First-principles data

Pd3Pt4Mn (space group I4/mmm) by revTPSS => atomic volume 14.6 A^3/atom
SnPd2Ag3 (space group C2) by r2SCAN => atomic volume 17.1 A^3/atom
Si5CSn4 (space group R3m), under 3 GPa by PET-OMat-S (machine-learned potential) => atomic volume 23.0 A^3/atom
ferberite (FeWO4) (space group P2/c), +2.25% biaxial strain in the (001) plane by PBEsol => atomic volume 11.1 A^3/atom; vs expt.: unstrained FeWO4 (P2/c): volume 11.13 Å³/atom (diffraction)
ordered AgTaSe2.5S0.5 (space group Cm), -2% strain applied along the [010] axis by PBEsol => atomic volume 20.0 A^3/atom
BiRuNaSbO6 (space group R3), (0001)-plane biaxial strain: +2.4% by CHGNet 0.3.0 (machine-learned potential) => atomic volume 14.0 A^3/atom
BaCuTeF (space group P4/nmm) by PBEsol => atomic volume 22.0 A^3/atom
Ge4H8N2S2 (space group C2/c) by r²SCAN+rVV10+SOC => atomic volume 14.2 A^3/atom
PtPdGe (space group P6_3mc), (0001)-plane biaxial strain: +2.4% by PBEsol => atomic volume 15.7 A^3/atom
PbHgS (space group P3m1) by rev-vdW-DF2 => atomic volume 28.5 A^3/atom
C6H5BrN2 (space group P-1) by rVV10 => atomic volume 12.1 A^3/atom
CsCl-type RuTi, -1.5% strain applied along the [111] axis by PBEsol => atomic volume 14.0 A^3/atom; vs expt.: unstrained RuTi (Pm-3m): volume 14.47 Å³/atom (diffraction)
Ga2Ni3IrCo2 (space group P-4m2) by r2SCAN => atomic volume 11.8 A^3/atom
Ti2CN (space group P-3m1), P-3m1 order with 33% unlike pairs by GFN1-xTB (tight binding) => atomic volume 9.6 A^3/atom
NbZrCrN3 (space group I4mm) by r2SCAN (remark: doubtful) => atomic volume 10.8 A^3/atom
Ti2LuMg3N3O3 (space group C2/m) by HISS => atomic volume 10.2 A^3/atom
CoRuZr4 (space group I422) by MS2 => atomic volume 19.1 A^3/atom
In4CdSb4S (space group R3m) by PET-OMat-S (machine-learned potential) => atomic volume 34.7 A^3/atom
Ti4Si2SnPb (space group P2/m) by MACE-MPA-0 (machine-learned potential) => atomic volume 18.9 A^3/atom
TlCuO2 (space group P-4m2) by r2SCAN => atomic volume 14.3 A^3/atom
RhSrBaH5 (space group Imm2), +2.4% strain applied along the [100] axis by SevenNet-l3i5 (machine-learned potential) => atomic volume 15.3 A^3/atom
ZnCdBeSe3 (space group Imm2), -1.2% strain applied along the [010] axis by LDA => atomic volume 21.4 A^3/atom
ordered Hf0.75Ti0.25Se2 (space group R-3m) by rev-vdW-DF2 => atomic volume 24.8 A^3/atom
Ba2OHI (space group P-1), P-1 order with 43% unlike pairs by PBEsol (remark: doubtful: it relaxed to a cell whose proportions differ from the given one's by over 8%) => atomic volume 28.6 A^3/atom